DFT results

[PBE+D3(BJ)] AgSbF2Br2 (P4mm): computed band gap E_g = 0.00 eV
[HSE06@PBE] orthorhombic GeSi2O6 (C222, #21), (001)-plane biaxial strain: -1%: computed band gap E_g = 6.71 eV
[AM05] hexagonal TaN (P6_3/mmc, #194): computed band gap E_g = 0.00 eV [lab value: TaN (ε, hexagonal B35): band gap = 0 eV (a metal, no gap)]
[PBE] trigonal ordered Ga0.625Al0.375As (P3m1, #156), P3m1 configuration, 25% heteroatomic pairs: computed band gap E_g = 0.56 eV
[HSE06] trigonal ordered Mg0.5Zn0.5O (P3m1, #156), P3m1 configuration, 33% heteroatomic pairs: computed band gap E_g = 3.24 eV [lab value: Mg0.5Zn0.5O (alloy, P63mc): band gap = 4.5 eV (film)]
[HSE06@PBE] InGa2AlP4 (P-4m2): computed band gap E_g = 2.13 eV
[HSE06] hexagonal ordered ScGa0.5Al0.5O3 (P-6m2, #187): computed band gap E_g = 5.22 eV
[AM05] tetragonal ordered NaTa0.5Nb0.5O3 (P4/m, #83): computed band gap E_g = 1.79 eV
[PBEsol] tetragonal CrN (I4/mmm, #139), under +0.75% shear between [110] and [001]: computed band gap E_g = 0.00 eV
[HSE06] FeI2, sheet: computed band gap E_g = 0.00 eV
[PBE+D3(BJ)] orthorhombic Si4CGe3 (Amm2, #38), under uniaxial strain of +1.6% in the [010] direction: computed band gap E_g = 0.00 eV
[HSE06@PBE] Cd8SSe7 (Pm), +6.75% shear strain between [100] and [001]: computed band gap E_g = 1.39 eV
[LDA] orthorhombic ZrTi2N3 (Immm, #71), (001)-plane biaxial strain: +1%: computed band gap E_g = 0.00 eV
[HSE06] wittichenite (Cu3BiS3), (100)-plane biaxial strain: -2.4%: computed band gap E_g = 1.31 eV [lab value: unstrained Cu3BiS3 (P212121): optical gap = 1.4 eV (direct forbidden Tauc fit, optical absorption)]
[PBE] trigonal ordered W0.5Mo0.5S2 (P-3m1, #164): computed band gap E_g = 0.90 eV [lab value: W0.5Mo0.5S2 (alloy, P63/mmc): band gap = 1.4 eV (photoluminescence at ambient conditions)]
[LDA] trigonal Hf3Mo3C2N4 (P3m1, #156), (11-20)-plane biaxial strain: -0.75%: computed band gap E_g = 0.00 eV
[LDA] ZnGeBr6, sheet: computed band gap E_g = 1.27 eV
[HSE06] GeBiSbTe4, sheet: computed band gap E_g = 1.22 eV
[GW (G₀W₀@LDA)] trigonal ordered In0.5Sc0.5N (P3m1, #156), under uniaxial strain of +1% in the [1-100] direction: computed band gap E_g = 2.25 eV
[r²SCAN] orthorhombic SrCa2MgSi2 (Pmn2_1, #31): computed band gap E_g = 0.19 eV
[WC] monoclinic Si7C (C2/m, #12), (001)-plane biaxial strain: +1.5%: computed band gap E_g = 0.00 eV
[PBEsol] hexagonal Ti5Ge3 (P6_3/mcm, #193), (11-20)-plane biaxial strain: -1%: computed band gap E_g = 0.00 eV [lab value: unstrained Ti5Ge3 (P63/mcm): band gap = 0 eV (metallic, no gap)]
[HSE06@PBE] monoclinic ordered InSe0.625S0.375 (Pm, #6): computed band gap E_g = 1.18 eV
[r²SCAN] tetragonal Ba2Zn3As2O2 (I4/mmm, #139), in the Sr2Zn3As2O2 lattice: computed band gap E_g = 0.50 eV